DFT results

## monoclinic Ti₄Ge₃Si (P2₁/m), pH: 7
a Pourbaix diagram (r²SCAN, with tabulated energies of ions and oxides) results
Pourbaix decomposition energy at pH 7 and 1.23 V: 7.12 eV/atom
fraction of non-O, non-H atoms dissolved or released as gas at pH 7 and 1.23 V: 50 %
volume ratio of oxygen-containing solid products to the parent phase at pH 7 and 1.23 V: 1.0

## monoclinic WNbTa₃ (C2/m)
r2SCAN results
K0: 216 GPa